First-principles data

## KScNb2O6 (space group P4/mmm, No. 123)
LDA results
remark: doubtful: it includes the strain energy of another functional's geometry
E_form: -2.90 eV per atom

## K6ZnTe4 (space group P63mc, No. 186)
LDA results
calculated VBM–CBM gap: 1.43 eV

## ZrTiS4 (space group P-4m2, No. 115), at 6 GPa
PBE results
remark: doubtful: the gap is so narrow that the bands may be crossed or inverted
calculated min. direct gap: 0.264 eV

## Au
vdW-DF2 results
V/N: 20.4 Å3/atom
expt.: volume 16.88 Å³/atom (293 K, diffraction)

## Bi3Se4 (space group R-3m, No. 166), +1.6% uniaxial strain along [1-100]
r2SCAN+rVV10 results
mean density of states in a window of roughly ±0.2 eV centred on EF: 0.357 states/eV per atom
longitudinal stress in uniaxial tension (+) or compression (−): -0.030 GPa

## TaMoC2 (space group P4/mmm, No. 123)
r2SCAN results
V/N: 10.7 Å3/atom

## Ba2NbTiO6 (space group P4/mmm, No. 123)
LDA results
mean density of states in a window of roughly ±0.2 eV centred on EF: 0.202 states/eV per atom

## TaSbO5 (space group I4mm, No. 107)
PBE results
effective mass of electrons: 0.84 m0

## HfTiWN3 (space group P3m1, No. 156)
PET-OMAD-S (machine-learned potential) results
elastic tensor component C44: 181.5 GPa
νH: 0.350
longitudinal sound velocity vl (polycrystalline): 5.842 km/s
transverse wave speed cT in a polycrystalline solid: 2.809 km/s
Debye temperature (elastic): 433.1 K

## GeSi3O8 (space group P3, No. 143)
MACE-MPA-0 (machine-learned potential) results
V/N: 16.8 Å3/atom

## GeCO4 (space group F-43m, No. 216)
MS2 results
calculated min. direct gap: 3.234 eV

## Y2Ti2O5Se2 (space group I4/mmm, No. 139), at 4 GPa
PBEsol results
V/N: 14.8 Å3/atom